Computed values

* NbW3S8, 2D sheet, -1.2% uniaxial strain along a shortest lattice vector: PBEsol length of lattice vector a 3.156 angstrom, length of lattice vector b 11.11 angstrom, average nearest-neighbor distance 2.401 angstrom, thickness between the outermost atoms 3.143 angstrom, minimum first-shell distance around Nb 2.425 angstrom, longest Nb–X distance (X = first-shell neighbor) 2.470 angstrom
* Cs2PdF6 (Fm-3m), +1% uniaxial strain along [111]: r2SCAN length of lattice vector a 8.996 angstrom, volumetric mass density 4.436 g cm⁻³, average nearest-neighbor distance 2.205 angstrom, minimum first-shell distance around Pd 1.925 angstrom, longest Pd–X distance (X = first-shell neighbor) 1.925 angstrom, mean ε_trans -0.302 % [experiment: unstrained Cs2PdF6 (cubic, Fm-3m): a = 9 Å (X-ray powder diffraction)]
* SrHg2Si2 (Imm2), -2.4% biaxial strain in the (001) plane: PBE length of lattice vector a 3.964 angstrom, length of lattice vector b 5.105 angstrom, unit-cell parameter c 11.44 angstrom, volumetric mass density 7.821 g cm⁻³, average nearest-neighbor distance 2.706 angstrom, minimum first-shell distance around Si 2.437 angstrom
* Ti3Te4 (C2/m), +0.5% biaxial strain in the (001) plane: PBE length of lattice vector a 14.48 angstrom, length of lattice vector b 3.829 angstrom, unit-cell parameter c 7.069 angstrom, volumetric mass density 6.358 g cm⁻³, average nearest-neighbor distance 2.763 angstrom, minimum first-shell distance around Ti 2.720 angstrom
* MnRhCd2 (Fm-3m), at 6 GPa: PBE length of lattice vector a 6.394 angstrom, volumetric mass density 9.724 g cm⁻³, average nearest-neighbor distance 2.769 angstrom, minimum first-shell distance around Cd 2.769 angstrom, longest Cd–X distance (X = first-shell neighbor) 2.769 angstrom, (V − V0)/V0 -4.918 %
* ordered Mg0.4Cd0.4Hg0.2Se (P3m1): PBE length of lattice vector a 4.350 angstrom, unit-cell parameter c 35.23 angstrom, volumetric mass density 4.999 g cm⁻³, average nearest-neighbor distance 2.643 angstrom
* Li5VO5 (C2/c): PBE+U length of lattice vector a 5.577 angstrom, length of lattice vector b 9.018 angstrom, unit-cell parameter c 8.813 angstrom, ∠(a, c) of the conventional cell 104.4 °
* ZnIn5 (R32), +0.5% biaxial strain in the (0001) plane: r2SCAN length of lattice vector a 5.660 angstrom, unit-cell parameter c 16.14 angstrom, volumetric mass density 7.113 g cm⁻³, average nearest-neighbor distance 3.249 angstrom, minimum first-shell distance around In 3.230 angstrom, longest In–X distance (X = first-shell neighbor) 3.344 angstrom
* Pb2Hg2S3Se (P3m1), at 4.5 GPa: PBEsol length of lattice vector a 4.089 angstrom, unit-cell parameter c 15.34 angstrom, volumetric mass density 7.405 g cm⁻³, average nearest-neighbor distance 2.593 angstrom, minimum first-shell distance around Se 2.581 angstrom, longest Se–X distance (X = first-shell neighbor) 2.581 angstrom
* α-BaSnP2O8: PBEsol length of lattice vector a 8.201 angstrom, length of lattice vector b 5.262 angstrom, unit-cell parameter c 7.877 angstrom, volumetric mass density 4.371 g cm⁻³, average nearest-neighbor distance 1.682 angstrom, ∠(a, c) of the conventional cell 94.50 ° [experiment: a = 8.214, b = 5.246, c = 7.894 Å (single crystal, single-crystal X-ray diffraction, on the paper's own axes), density = 4.369 g/cm³ (single crystal, 298 K, X-ray density, single-crystal X-ray diffraction)]
* TaVCo6 (P-6m2): r2SCAN length of lattice vector a 5.038 angstrom, unit-cell parameter c 4.052 angstrom, volumetric mass density 10.92 g cm⁻³, average nearest-neighbor distance 2.444 angstrom, minimum first-shell distance around Co 2.377 angstrom, longest Co–X distance (X = first-shell neighbor) 2.661 angstrom
* Ni3Sn4 (C2/m): PBEsol length of lattice vector a 12.11 angstrom, length of lattice vector b 4.038 angstrom, unit-cell parameter c 5.185 angstrom, volumetric mass density 8.839 g cm⁻³, average nearest-neighbor distance 2.570 angstrom, ∠(a, c) of the conventional cell 105.3 ° [experiment: a = 12.214, b = 4.06, c = 5.219 Å (diffraction, on the paper's own axes), density = 8.65 g/cm³ (298 K)]